Calculated properties

At the HSE06 level, CdSn3S4 in P4/mmm shows a volume of 23.6 Å³ per atom.

According to optB88-vdW, triclinic SrAs2Se2S2 in P1 has a ΔH_mix relative to SrAs2S4 (P1) and SrAs2Se4 (P1) of -0.376 meV per atom.

According to MACE-MPA-0 (machine-learned potential), tetragonal Sr2Pd in I4/mmm has a volume of 35.4 Å³ per atom.

According to PET-OMAD-S (machine-learned potential), chalcopyrite copper indium telluride has a volume of 29.7 Å³ per atom. Experimentally, it has a volume of 29.33 Å³/atom (diffraction).